First-principles data

PbFe12O19 (space group P63/mmc) was studied in RPBE, where its V/N equals 11.2 Å^3/atom. In experiments on PbFe12O19 (P63/mmc), the volume is 10.44 Å³/atom (diffraction). Within SCAN, FeB-type ThSi is found to have a V/N of 24.1 Å^3/atom. Measurements on it find a volume of 24.08 Å³/atom (diffraction). EuMnO3 (space group Pnma) was studied in r2SCAN+D4, where its V/N equals 11.2 Å^3/atom. In the lab, EuMnO3 (Pnma) shows a volume of 11.67 Å³/atom (diffraction). roquesite (CuInS₂) was studied in r2SCAN+D4 (remark: the highest polar mode's), where its transverse optical phonon frequency at the Γ point equals 324 cm⁻¹.